Computed values

RbCuMnTe₂ (I4̄m2) was studied in TPSS, where its max. atomic spin moment m_s equals 4.154 μ_B.
Within MACE-MPA-0 (machine-learned potential), LiMnSb (P4/nmm) (remark: not the ground state) is found to have a formation enthalpy of -0.14 eV per atom.
Pb₂RuBiO₆ (Fm3̄m) was studied in HSE06, where its total magnetic moment per atom equals 0.30 μB/atom.
Na₂SeCl₂Br₄ (I4/m) was studied in r2SCAN, where its CBM effective mass equals 0.88 m₀.
Within LDA, UIr₃B₂ (P6/mmm) (+1.5% strain applied along the [0001] axis) is found to have a V/N of 13.0 A^3/atom. Measurements on unstrained UIr3B2 (P6/mmm) find a volume of 13.24 Å³/atom (diffraction).
Ta₂W₂Co (I4/mmm) was studied in PET-OMat-S (machine-learned potential) (remark: not the ground state), where its Voigt–Reuss–Hill shear modulus equals 77.76 GPa, its Hill-averaged Young's modulus equals 210.1 GPa, its C11 equals 345.4 GPa, its C12 equals 193.0 GPa, its C13 equals 174.3 GPa and its C33 equals 337.4 GPa.
Within HSE06, YTaN₂O (Fmmm) is found to have a computed E_gap of 1.82 eV. When YTaN2O (alloy, Pnma) is measured, the band gap is 2.1 eV (diffuse reflectance).
Within TASK, CrTi₂NbN₄ (R3m) is found to have a density of states N(E) averaged over approximately E_F ± 0.2 eV of 0.389 states/eV per atom, a spin polarization ratio near the Fermi energy of 16.56 % and a max. atomic spin moment m_s of 2.997 μ_B.
Within r2SCAN, MgAu2CoC (P4/mmm) is found to have a total magnetic moment per atom of 0.31 μB/atom.
Within Stillinger-Weber (force field), ordered Cd₀.₇₅Zn₀.₂₅S₀.₇₅Te₀.₂₅ (P3m1) (+1% strain applied along the [112̄0] axis) is found to have a V/N of 25.5 A^3/atom.
MnCo₃Pd (Imm2) was studied in SCAN+rVV10 (remark: doubtful: the result may owe much to the strain of another method's geometry), where its density of states N(E) averaged over approximately E_F ± 0.2 eV equals 0.701 states/eV per atom, its spin polarization ratio near the Fermi energy equals -51.68 % and its max. atomic spin moment m_s equals 3.264 μ_B.
Within MACE-MPA-0 (machine-learned potential), Pt₆Mn₅Cu (C2/m) (remark: not the ground state) is found to have a minimum optical phonon frequency ω_min at the Γ point (imaginary modes negative) of 55.49 cm-1.
FePdS₂ (P6̄m2) (-2% strain applied along the [0001] axis) was studied in OFR2, where its total magnetic moment per atom equals 0.25 μB/atom.
orthorhombic SrRuO₃ (applied [100]–[010] shear of +1.5%) was studied in r2SCAN, where its density of states N(E) averaged over approximately E_F ± 0.4 eV equals 0.835 states/eV per atom, its strain-induced change in total energy equals 0.548 meV per atom and its shear stress σ_s equals 0.936 GPa.
EuSe₂ (P4/nmm) was studied in WC, where its density of states N(E) averaged over approximately E_F ± 0.2 eV equals 1.601 states/eV per atom, its spin polarization ratio near the Fermi energy equals 88.68 % and its max. atomic spin moment m_s equals 6.481 μ_B.
BeCd₃Se₂Te₂ (Pmm2) was studied in PBEsol, where its Voigt–Reuss–Hill shear modulus equals 17.94 GPa, its Hill-averaged Young's modulus equals 48.14 GPa, its isotropic Poisson ratio (VRH) equals 0.342, its v_L (polycrystal) equals 3.637 km s⁻¹ and its polycrystalline shear wave velocity equals 1.782 km s⁻¹.
Within PBEsol, CrInAl₂ (I4/mmm) is found to have a total magnetic moment per atom of 0.00 μB/atom.
YCo (Cmcm) (-2% uniaxial strain along [100]) was studied in LDA, where its density of states N(E) averaged over approximately E_F ± 0.2 eV equals 1.023 states/eV per atom and its average v_F equals 1.713 10⁵ m/s.
Within LDA, Hf₂MoPt (P4/mmm) is found to have a V/N of 17.2 A^3/atom.
Within PBEsol, FeCdSn₅ (Ama2) is found to have a density of states N(E) averaged over approximately E_F ± 0.4 eV of 0.591 states/eV per atom.
Pb₂SiGe₂ (Cm) was studied in LAK, where its density of states N(E) averaged over approximately E_F ± 0.2 eV equals 0.120 states/eV per atom.
LaFe₂Zn₂C (P4/mmm) was studied in HSE12 (remark: doubtful), where its minimum optical phonon frequency ω_min at the Γ point (imaginary modes negative) equals 134.8 cm-1.
Within BEEF-vdW, Fe₂Ga₂Te₅ (P3̄m1) (remark: not the ground state; doubtful: the cell isn't fully relaxed) is found to have a V/N of 28.3 A^3/atom.
Fe₄Co₃ (I4/mmm) (pressure: 12 GPa) was studied in PBEsol, where its density of states N(E) averaged over approximately E_F ± 0.2 eV equals 0.785 states/eV per atom, its spin polarization ratio near the Fermi energy equals -56.35 % and its max. atomic spin moment m_s equals 2.616 μ_B.
ordered GaTe₀.₂₅Se₀.₇₅ (P6₃mc) (+1.5% strain along [11̄00], no Poisson relaxation) was studied in rev-vdW-DF2, where its mean nearest-neighbour distance equals 2.499 angstrom, its minimum first-shell distance around Te equals 2.635 angstrom and its maximum first-shell bond length around tellurium equals 2.643 angstrom.
Within LDA, Na2HgSiS3Se (Cm) (remark: doubtful) is found to have a hole effective mass (harmonic mean over directions) of 1.066 m₀.
Mg₅ZrTa₃ (C2/m) (C2/m configuration, 43% heteroatomic pairs) was studied in r2SCAN, where its V/N equals 20.6 A^3/atom.
Within PBEsol, CdZn4Se4Te (R3m) is found to have a V/N of 24.5 A^3/atom.
Within HLE16, La2Zr2O7 (Fd-3m) (+2% biaxial strain in the (001) plane) (remark: doubtful) is found to have a hole effective mass (harmonic mean over directions) of 0.963 m₀.
A 2D sheet of ordered Hf₀.₂₅Zr₀.₂₅Ti₀.₅Se₂ (uniaxial ΔL/L_0 = +0.5% along the in-plane direction orthogonal to a shortest lattice vector) was studied in TASK, where its E_vac − E_CBM equals 5.20 eV.
Within mBEEF, ordered In₀.₃₇₅Al₀.₆₂₅Sb₀.₈₇₅As₀.₁₂₅ (R3m) (lattice parameters set to Ga₃Al₅Sb₇As values) is found to have a computed E_g (direct) of 0.206 eV.
Within PET-MAD-S 1.6 (machine-learned potential), Cu2AuGaSe4 (I-42m) is found to have a formation enthalpy of -0.29 eV per atom.